Computed values

compound, space group, case, measured, functional, remark, result
SrCaMoO5, P1, -, -, DFT-PBEsol, -, formation energy -2.66 eV/atom
MnCo2B4, Immm, spins parallel, -, DFT-r2SCAN, -, net magnetic moment 0.29 μB/atom
hexagonal SrNiO3, -, +3% uniaxial strain along [1-100], -, HISS, doubtful, mean electron effective mass 1.34 m_e
Ag2CuInS4, I-42m, -, -, PET-OMat-S (machine-learned potential), without LO-TO splitting, highest zone-center phonon frequency 290 cm-1
Au4Ag5, I4/mmm, -, -, OFR2, doubtful: it includes the strain energy of another functional's geometry, formation energy -0.05 eV/atom
Hf2TlN, R3m, -, -, DFT-PBEsol, -, volume 16.6 Å³/atom
C26H26Br2N2S3, P-1, -, "a = 8.798, b = 13.21, c = 13.288 Å (298 K, X-ray diffraction, on the paper's own axes)", rVV10, -, lattice constant a 8.482 Å; lattice constant b 12.88 Å; lattice constant c 13.09 Å; density 1.660 g/cm³; mean distance to the nearest neighbour 1.212 Å
ZrHf4Co, P4/mmm, on the lattice of ZrTi4Co, -, DFT-r2SCAN, -, mean distance to the nearest neighbour 2.771 Å; mean distance from the Hf site to its 13 nearest neighbours 2.932 Å